DFT results

At the PBE level, rock-salt LiCl (Fm-3m) shows a computed band gap of 6.3 eV. In the lab, it shows a band gap of 9.5 eV (approximate, exciton absorption not clearly separated, optical absorption). According to MACE-MPA-0 (machine-learned potential), K (Im-3m) (-2.4% biaxial strain in the (110) plane) has a volume of 73 Å³ per atom. In the lab, unstrained K (Im-3m) shows a volume of 75.62 Å³/atom (diffraction). At the WC level, NaLi7Se4 (P-43m) shows a hole mass (harmonic mean over directions) of 0.615 m_e. According to optB88-vdW, AlBN2 (P-4m2) has a computed smallest direct gap of 3.239 eV. At the PBE level, common salt (external pressure of 8 GPa) shows a volume of 19 Å³ per atom. Experiment gives NaCl (Fm-3m) at ambient pressure a volume of 22.43 Å³/atom (diffraction). At the PBEsol level, rosiaite (lead metaantimonate) (+2% equibiaxial strain in (0001)) shows a mean electron mass of 0.43 electron masses. According to PBEsol, Au3Pb (Pm-3m) has an elastic constant C44 of 5.32 GPa, a Poisson's ratio (Hill average) of 0.473, a longitudinal speed of sound in a polycrystal of 2.658 km/s, a transverse speed of sound in a polycrystal of 0.599 km/s and an elastic Debye temperature of 75.69 K. At the HSE06 level, Na3ScIn2S6 (C2/m) (remark: doubtful: it includes the strain energy of another functional's geometry) shows an energy of mixing from NaInS2 and NaScS2 in the R-3m structure of 17.16 meV/atom.